Calculated properties

Calculations on trigonal Na2LaIrH8 (#164) with DFT-r2SCAN yield a calculated electronic band gap of 2.45 eV.

Calculations on monoclinic AcCoPaO5 (#15) with DFT-HSE06 yield a calculated electronic band gap of 4.11 eV.

Calculations on tetragonal FeV2O6 (#102) with DFT-HSE06 yield a calculated electronic band gap of 2.18 eV.

With DFT-HSE06, we obtain for PbTa3S6 (P63/mcm) a calculated electronic band gap of 0.00 eV. In experiments on it, the band gap is 0 eV (a metal, no gap).

With DFT-HSE06, we obtain for orthorhombic MgCoGeO4 (#74) a calculated electronic band gap of 3.19 eV.

Calculations on Co2RhCl8 (C2/m) with DFT-HSE06 yield a calculated electronic band gap of 0.56 eV.

Calculations on monoclinic ZrTiO4 (#14) with DFT-HSE06 yield a calculated electronic band gap of 3.71 eV. As measured, ZrTiO4 (alloy, Pbcn) has a band gap of 3.65 eV (diffuse reflectance at room temperature).

With DFT-HSE06, we obtain for K3PrBi2Se6 (C2/m) (remark: 4f levels left out) a calculated electronic band gap of 2.63 eV.

Calculations on CsCrP2S7 (C2) with DFT-HSE06 yield a calculated electronic band gap of 3.10 eV.

With DFT-HSE06, we obtain for LiMnV(PO4)2F2 (P1) a calculated electronic band gap of 3.07 eV.

Calculations on orthorhombic BaOsO5 (#44) with DFT-HSE06 yield a calculated electronic band gap of 2.68 eV.

Calculations on monoclinic Sr2Bi2O2Te3 (#12) with DFT-HSE06 yield a calculated electronic band gap of 1.24 eV.

Calculations on tetragonal La4Ni3RuSi4 (#115) with DFT-HSE06 yield a calculated electronic band gap of 0.00 eV.

With DFT-HSE06, we obtain for orthorhombic LiPdPaS3 (#63) a calculated electronic band gap of 1.59 eV.

With DFT-r2SCAN, we obtain for orthorhombic Nd2Co3Al9 (#63) (remark: 4f levels left out) a calculated electronic band gap of 0.00 eV.

With GW (G₀W₀@r2SCAN), we obtain for In2Te5(I) a calculated electronic band gap of 1.36 eV.

With DFT-HSE06, we obtain for trigonal Ac3CoMn2O9 (#164) a calculated electronic band gap of 0.00 eV.

With DFT-HSE06, we obtain for tetragonal PdInSb (#131) a calculated electronic band gap of 0.00 eV.

With DFT-HSE06, we obtain for rhombohedral Tl4YNp3S8 (#166) a calculated electronic band gap of 1.67 eV.

With DFT-HSE06, we obtain for tetragonal La2Ti2O5S2 (#139) a calculated electronic band gap of 2.07 eV.

Calculations on monoclinic Au4ZnSn (#10) with DFT-HSE06 yield a calculated electronic band gap of 0.00 eV.

Calculations on trigonal SrCaAg2As2 (#164) with DFT-HSE06 yield a calculated electronic band gap of 0.34 eV.

Calculations on tetragonal La2Mn3RhP4 (#115) with DFT-r2SCAN yield a calculated electronic band gap of 0.00 eV.

Calculations on Sb2AsS2 (C2/m) with DFT-HSE06 yield a calculated electronic band gap of 0.64 eV.